{"compound": "monoclinic Li2ZnF4", "space_group": "C2/m, no. 12", "method": "PBEsol, harmonic", "lowest zone-centre optic phonon wavenumber calculated with PBEsol (negative when imaginary) [1/cm]": 59, "GGA-PBEsol frequency of the top Gamma-point phonon excluding the LO shift [1/cm]": 549, "PBEsol-calculated frequency of the lowest-lying cell-doubling phonon (negative for an unstable mode) [1/cm]": 51, "largest imaginary phonon frequency from PBEsol (shown as negative, 0 if none) [1/cm]": 0, "highest phonon frequency calculated with PBEsol [1/cm]": 639, "PBEsol mean phonon frequency ⟨ω⟩ [1/cm]": 293}
{"compound": "rhombohedral CaZnB2", "space_group": "R3m, no. 160", "method": "PBEsol, harmonic", "lowest zone-centre optic phonon wavenumber calculated with PBEsol (negative when imaginary) [1/cm]": 135, "GGA-PBEsol frequency of the top Gamma-point phonon excluding the LO shift [1/cm]": 562, "PBEsol-calculated frequency of the lowest-lying cell-doubling phonon (negative for an unstable mode) [1/cm]": 71, "largest imaginary phonon frequency from PBEsol (shown as negative, 0 if none) [1/cm]": 0, "highest phonon frequency calculated with PBEsol [1/cm]": 743, "PBEsol mean phonon frequency ⟨ω⟩ [1/cm]": 342}
{"compound": "cubic Ho3AlC", "space_group": "Pm-3m, no. 221", "system": "at: R", "method": "PBEsol, harmonic", "lowest zone-centre optic phonon wavenumber calculated with PBEsol (negative when imaginary) [1/cm]": 69, "GGA-PBEsol frequency of the top Gamma-point phonon excluding the LO shift [1/cm]": 276, "PBEsol-calculated frequency of the lowest-lying cell-doubling phonon (negative for an unstable mode) [1/cm]": 24, "largest imaginary phonon frequency from PBEsol (shown as negative, 0 if none) [1/cm]": 0, "highest phonon frequency calculated with PBEsol [1/cm]": 524, "PBEsol mean phonon frequency ⟨ω⟩ [1/cm]": 184}
{"compound": "tetragonal LaAu3In4", "space_group": "P4/mmm, no. 123", "system": "element: La", "method": "PBEsol, harmonic", "lowest zone-centre optic phonon wavenumber calculated with PBEsol (negative when imaginary) [1/cm]": 33, "GGA-PBEsol frequency of the top Gamma-point phonon excluding the LO shift [1/cm]": 163, "PBEsol-calculated frequency of the lowest-lying cell-doubling phonon (negative for an unstable mode) [1/cm]": 21, "largest imaginary phonon frequency from PBEsol (shown as negative, 0 if none) [1/cm]": 0, "highest phonon frequency calculated with PBEsol [1/cm]": 182, "PBEsol mean phonon frequency ⟨ω⟩ [1/cm]": 96}
{"compound": "tetragonal LiScHf2N4", "space_group": "I-4m2, no. 119", "method": "PBEsol, harmonic", "lowest zone-centre optic phonon wavenumber calculated with PBEsol (negative when imaginary) [1/cm]": 133, "GGA-PBEsol frequency of the top Gamma-point phonon excluding the LO shift [1/cm]": 579, "PBEsol-calculated frequency of the lowest-lying cell-doubling phonon (negative for an unstable mode) [1/cm]": 54, "largest imaginary phonon frequency from PBEsol (shown as negative, 0 if none) [1/cm]": 0, "highest phonon frequency calculated with PBEsol [1/cm]": 710, "PBEsol mean phonon frequency ⟨ω⟩ [1/cm]": 354}
{"compound": "tetragonal Sr2Ti2O5", "space_group": "P4/mmm, no. 123", "method": "PBEsol, harmonic", "lowest zone-centre optic phonon wavenumber calculated with PBEsol (negative when imaginary) [1/cm]": 96, "GGA-PBEsol frequency of the top Gamma-point phonon excluding the LO shift [1/cm]": 714, "PBEsol-calculated frequency of the lowest-lying cell-doubling phonon (negative for an unstable mode) [1/cm]": 77, "largest imaginary phonon frequency from PBEsol (shown as negative, 0 if none) [1/cm]": 0, "highest phonon frequency calculated with PBEsol [1/cm]": 777, "PBEsol mean phonon frequency ⟨ω⟩ [1/cm]": 300}
{"compound": "Cu3Au-type La3In", "method": "PBEsol, harmonic", "lowest zone-centre optic phonon wavenumber calculated with PBEsol (negative when imaginary) [1/cm]": 44, "GGA-PBEsol frequency of the top Gamma-point phonon excluding the LO shift [1/cm]": 105, "PBEsol-calculated frequency of the lowest-lying cell-doubling phonon (negative for an unstable mode) [1/cm]": 30, "largest imaginary phonon frequency from PBEsol (shown as negative, 0 if none) [1/cm]": 0, "highest phonon frequency calculated with PBEsol [1/cm]": 108, "PBEsol mean phonon frequency ⟨ω⟩ [1/cm]": 70}
{"compound": "trigonal MgAl2Ge2", "space_group": "P-3m1, no. 164", "system": "element: Ge", "method": "PBEsol, harmonic", "lowest zone-centre optic phonon wavenumber calculated with PBEsol (negative when imaginary) [1/cm]": 92, "GGA-PBEsol frequency of the top Gamma-point phonon excluding the LO shift [1/cm]": 311, "PBEsol-calculated frequency of the lowest-lying cell-doubling phonon (negative for an unstable mode) [1/cm]": 34, "largest imaginary phonon frequency from PBEsol (shown as negative, 0 if none) [1/cm]": 0, "highest phonon frequency calculated with PBEsol [1/cm]": 343, "PBEsol mean phonon frequency ⟨ω⟩ [1/cm]": 190}
{"compound": "RaAl2F8", "space_group": "I-42m", "method": "PBEsol, harmonic", "lowest zone-centre optic phonon wavenumber calculated with PBEsol (negative when imaginary) [1/cm]": -9, "GGA-PBEsol frequency of the top Gamma-point phonon excluding the LO shift [1/cm]": 643, "PBEsol-calculated frequency of the lowest-lying cell-doubling phonon (negative for an unstable mode) [1/cm]": -36, "largest imaginary phonon frequency from PBEsol (shown as negative, 0 if none) [1/cm]": -36, "highest phonon frequency calculated with PBEsol [1/cm]": 744}
{"compound": "tetragonal Li4Ba", "space_group": "I4/mmm, no. 139", "system": "element: Ba", "method": "PBEsol, harmonic", "lowest zone-centre optic phonon wavenumber calculated with PBEsol (negative when imaginary) [1/cm]": 101, "GGA-PBEsol frequency of the top Gamma-point phonon excluding the LO shift [1/cm]": 291, "PBEsol-calculated frequency of the lowest-lying cell-doubling phonon (negative for an unstable mode) [1/cm]": -43, "largest imaginary phonon frequency from PBEsol (shown as negative, 0 if none) [1/cm]": -43, "highest phonon frequency calculated with PBEsol [1/cm]": 299}
{"compound": "B2 MgAg", "method": "PBEsol, harmonic", "lowest zone-centre optic phonon wavenumber calculated with PBEsol (negative when imaginary) [1/cm]": 209, "GGA-PBEsol frequency of the top Gamma-point phonon excluding the LO shift [1/cm]": 209, "PBEsol-calculated frequency of the lowest-lying cell-doubling phonon (negative for an unstable mode) [1/cm]": 47, "largest imaginary phonon frequency from PBEsol (shown as negative, 0 if none) [1/cm]": 0, "highest phonon frequency calculated with PBEsol [1/cm]": 258, "PBEsol mean phonon frequency ⟨ω⟩ [1/cm]": 151}
{"compound": "tetragonal Ca2PbH2", "space_group": "I4/mmm, no. 139", "system": "element: Pb", "method": "PBEsol, harmonic", "lowest zone-centre optic phonon wavenumber calculated with PBEsol (negative when imaginary) [1/cm]": 93, "GGA-PBEsol frequency of the top Gamma-point phonon excluding the LO shift [1/cm]": 1036, "PBEsol-calculated frequency of the lowest-lying cell-doubling phonon (negative for an unstable mode) [1/cm]": -27, "largest imaginary phonon frequency from PBEsol (shown as negative, 0 if none) [1/cm]": -27, "highest phonon frequency calculated with PBEsol [1/cm]": 1090}
{"compound": "Na2AuP", "space_group": "Cmcm", "method": "PBEsol, harmonic", "lowest zone-centre optic phonon wavenumber calculated with PBEsol (negative when imaginary) [1/cm]": 54, "GGA-PBEsol frequency of the top Gamma-point phonon excluding the LO shift [1/cm]": 346, "PBEsol-calculated frequency of the lowest-lying cell-doubling phonon (negative for an unstable mode) [1/cm]": 33, "largest imaginary phonon frequency from PBEsol (shown as negative, 0 if none) [1/cm]": 0, "highest phonon frequency calculated with PBEsol [1/cm]": 346, "PBEsol mean phonon frequency ⟨ω⟩ [1/cm]": 149}
{"compound": "orthorhombic RbLa2CuTeSe3", "space_group": "Cmcm, no. 63", "system": "element: Rb", "method": "PBEsol, harmonic", "lowest zone-centre optic phonon wavenumber calculated with PBEsol (negative when imaginary) [1/cm]": 31, "GGA-PBEsol frequency of the top Gamma-point phonon excluding the LO shift [1/cm]": 206, "PBEsol-calculated frequency of the lowest-lying cell-doubling phonon (negative for an unstable mode) [1/cm]": 19, "largest imaginary phonon frequency from PBEsol (shown as negative, 0 if none) [1/cm]": 0, "highest phonon frequency calculated with PBEsol [1/cm]": 217, "PBEsol mean phonon frequency ⟨ω⟩ [1/cm]": 109}
{"compound": "trigonal WPdP8", "space_group": "P-31c, no. 163", "method": "PBEsol, harmonic", "lowest zone-centre optic phonon wavenumber calculated with PBEsol (negative when imaginary) [1/cm]": 124, "GGA-PBEsol frequency of the top Gamma-point phonon excluding the LO shift [1/cm]": 441, "PBEsol-calculated frequency of the lowest-lying cell-doubling phonon (negative for an unstable mode) [1/cm]": 82, "largest imaginary phonon frequency from PBEsol (shown as negative, 0 if none) [1/cm]": 0, "highest phonon frequency calculated with PBEsol [1/cm]": 441, "PBEsol mean phonon frequency ⟨ω⟩ [1/cm]": 285}
{"compound": "trigonal K2Si4O9", "space_group": "P-3, no. 147", "method": "PBEsol, harmonic", "lowest zone-centre optic phonon wavenumber calculated with PBEsol (negative when imaginary) [1/cm]": -16, "GGA-PBEsol frequency of the top Gamma-point phonon excluding the LO shift [1/cm]": 1212, "PBEsol-calculated frequency of the lowest-lying cell-doubling phonon (negative for an unstable mode) [1/cm]": -14, "highest phonon frequency calculated with PBEsol [1/cm]": 1257, "measured": "K2Si4O9 (P-1): highest zone-centre phonon = 1154 cm⁻¹ (powder, micro-Raman)"}